First-principles data

Crystal & Symmetry & System & Method & Mean atomic volume [Å³ per atom] & measured \\
\hline
CaRhO6Br & P312 & -1.2% biaxial strain in the (0001) plane & r2SCAN & 12.2 & - \\
Sr3MnFeO7 & Cmmm & - & PBEsol & 11.9 & - \\
TaNiB & Cmcm, no. 63 & under 4 GPa & PBEsol & 10.7 & - \\
YNiPb & P6_3/mmc, no. 194 & - & rev-vdW-DF2 & 21.1 & - \\
wurtzite-stannite MgCu2SiSe4 & - & - & HSE06 & 22.2 & volume 21.98 Å³/atom (293 K, diffraction) \\
Al2PAs & R3m, no. 160 & - & SevenNet-0 (machine-learned potential) & 22.1 & - \\
UV2 & Fd-3m, no. 227 & +3% strain applied along the [001] axis & r2SCAN & 16.2 & - \\
IrCu & I4_1/amd, no. 141 & - & r2SCAN & 13.0 & - \\
Fe3CoPtNi5 & Pm & - & PET-OMat-S (machine-learned potential) & 11.7 & - \\
Sr2ZrPt3Sb4 & P-4m2, no. 115 & - & r2SCAN & 24.4 & - \\
Cu2CdHfSe4 & I-42m & +0.5% uniaxial strain along [001] & PBEsol & 23.7 & - \\
Sr2PtNiO6 & R-3, no. 148 & -1% (11-20) biaxial strain & PBEsol & 11.5 & - \\